Experiment gives Bi4GeTe7 (P-3m1) a band gap of 0.21 eV (powder, temperature dependence of resistivity in the intrinsic region). When Bi4GeTe7 (P-3m1, no. 164) is calculated with LDA, the calculated min. direct gap is 0.28 eV.
Experiment gives I2Ni (R-3m) an ordered moment of 1.6 μB (for Ni, at 4.2 K). When CdCl2-type I2Ni is calculated with MS2, the spin magnetic moment of Ni is 1.44 Bohr magnetons.
In experiments on CdO (Fm-3m), the highest zone-centre phonon is 262 cm⁻¹ (rocksalt, infrared measurements). We ran HSE06 on CdO (Fm-3m, no. 225) (remark: without LO-TO splitting) and found that its maximum zone-center phonon frequency (no LO-TO splitting) is 249 cm-1.
In the lab, EuTe (Fm-3m) shows a highest zone-centre phonon of 109.5 cm⁻¹ (film, 5 K, far-infrared transmission). When rock-salt EuTe is calculated with revPBE+D3 (remark: without LO-TO splitting), the maximum zone-center phonon frequency (no LO-TO splitting) is 125 cm-1.
When Ruddlesden-Popper Sr2TiO4 (I4/mmm) is calculated with BLYP (remark: the highest of several in any direction), the zone-centre longitudinal optic mode frequency is 665 cm-1.
Experimentally, Cu2RbS4V (Ama2) has a volume of 22.71 Å³/atom (293 K, diffraction). We ran LAK on Cu2RbS4V (Ama2, no. 40) and found that its atomic volume is 23.6 Å3/atom.
We ran r²SCAN+rVV10 on half-Heusler HfPtSn and found that its binding energy per atom relative to free atoms is 6.51 eV/atom.
We ran r²SCAN+rVV10 with independent particles and HSE06's gap, where absorption reaches 1 per μm on As2Br3Cd4 (Pa-3, no. 205) (using the r2SCAN-rVV10 relaxed structure) and found that its calculated Eg,opt is 2.19 eV.
As measured, BaCuSF (P4/nmm) has a = 4.123, c = 9.033 Å. We ran LDA on BaCuSF (P4/nmm) and found that its a is 3.982 Å and its c is 8.870 Å.
As measured, MnPS3 (C2/m) has a band gap of 3.0 eV. We ran B3LYP on MnPS3 (C2/m, no. 12) (remark: it relaxed far from the starting structure) and found that its calculated VBM–CBM gap is 3.55 eV.
We ran GGA-PBE on chalcopyrite MgP2Si and found that its formation energy per atom is -0.44 eV/atom.
When 1T-CrTe2 is calculated with vdW-DF3-opt2, the formation energy per atom is -0.17 eV/atom.